First-principles data

[DFT-r2SCAN] Sr2HfSnO6 (space group Fm-3m), at 3 GPa (remark: doubtful): average nearest-neighbor distance = 2.197 Å
[SevenNet-0 (machine-learned potential)] ordered Sn0.5Ge0.5Si2N4 (space group Pm, #6), uniaxial [001] strain of +1.5%: ΔE vs. the undeformed cell = 1.584 meV atom⁻¹, axial stress under uniaxial loading (tensile positive) = 2.956 GPa
[DFT-PBE] InSe, sheet, -1.2% uniaxial strain in its plane, at right angles to a shortest lattice vector: ΔE vs. the undeformed cell = 0.978 meV atom⁻¹, 2D uniaxial stress σ (positive in tension) = -0.573 N/m
[DFT-PBEsol] ordered Hf0.25Zr0.75O2 (space group Cmmm, #65), under 2 GPa: longest Zr bond length in the first coordination shell = 2.191 Å, ΔV/V = -0.751 %
[PBE+D3(BJ)] WReS2Se2 (space group R3m, #160): near-Fermi-level density of states (DOS, window half-width ≈ 0.2 eV) = 0.528 states/eV per atom
[DFT (LDA)] FeVO4 (space group Cmmm, #65): computed VBM–CBM gap = 0.00 eV [experiment: FeVO4 (phase I, P-1): band gap 2.1 eV]
[DFT (LDA)] GaAlNSb (space group R3m), at 4 GPa: computed VBM–CBM gap = 0.00 eV
[PBE+U] LuNiF6 (space group P4_2/mcm, #132): atomic volume = 11.7 A^3/atom
[PET-OMat-S (machine-learned potential)] In2B3Sb5 (space group R3m, #160): atomic volume = 24.1 A^3/atom
[DFT (LDA)] Fe3Pt2Pd3 (space group P-4m2, #115): near-Fermi-level density of states (DOS, window half-width ≈ 0.2 eV) = 1.004 states/eV per atom, spin polarisation near the Fermi level = -53.53 %, highest spin moment of any atom = 2.992 μB
[PET-MAD-S 1.6 (machine-learned potential)] V2CP (space group P4/mmm, #123) (remark: without LO-TO splitting): maximum zone-center phonon frequency (no LO-TO splitting) = 504 1/cm
[DFT-PBEsol] beta-SbO2 (space group C2/c, #15): electron effective mass m* = 0.77 m_0
[DFT-PBEsol] Rb2SbBr6 (space group Fm-3m): atomic volume = 33.2 A^3/atom [experiment: Rb2SbBr6 (I41/amd): volume 34.54 Å³/atom (diffraction)]
[DFT-PBEsol] ordered Mg0.25Hg0.75S (space group Pm, #6): formation energy = -0.48 eV/atom
[HSE06@PBE] MoSeTe (space group P3m1, #156), shear strain of +1.5% between the [11-20] and [0001] directions: computed lowest direct bandgap = 1.327 eV
[DFT-PBEsol] wurtzite AlSb, +1.5% biaxial (0001) strain at constant perpendicular cell length (remark: without LO-TO splitting): maximum zone-center phonon frequency (no LO-TO splitting) = 310 1/cm [experiment: unstrained AlSb (F-43m): highest zone-centre phonon 319 cm⁻¹ (infrared reststrahlen reflectivity)]
[DFT-r2SCAN] HgZnS2 (space group Cm), +0.8% biaxial strain in the (001) plane: atomic volume = 22.7 A^3/atom
[PBE+D3(BJ)] BaO (space group P4/nmm, #129): atomic volume = 20.7 A^3/atom
[DFT-PBE] Sr2PbSnO6 (space group I4/m, #87), under 6 GPa: atomic volume = 13.8 A^3/atom
[DFT-HSE06] Cu3TeS3Cl (space group R3m, #160), shear strain of +3% between the [1-100] and [11-20] directions: computed VBM–CBM gap = 1.69 eV
[GFN1-xTB (tight binding)] ordered Ta0.25Nb0.75S2 (space group P2/m, #10), +1.5% biaxial strain parallel to (001) (remark: doubtful: this method may have relaxed the cell to another structure than the given one): atomic volume = 16.7 A^3/atom
[BLYP] Sc4Al3N7 (space group R-3m), +2% biaxial strain in the (0001) plane: computed VBM–CBM gap = 0.51 eV
[DFT-PBEsol] tetragonal CaTiO3 (space group I4/mcm, #140), -2.4% biaxial strain parallel to (001): atomic volume = 10.7 A^3/atom [experiment: unstrained CaTiO3 (I4/mcm): volume 11.76 Å³/atom (298 K, diffraction)]
[DFT-PBEsol] ordered Ta0.5Nb0.5W (space group C2/m, #12): formation energy = -0.06 eV/atom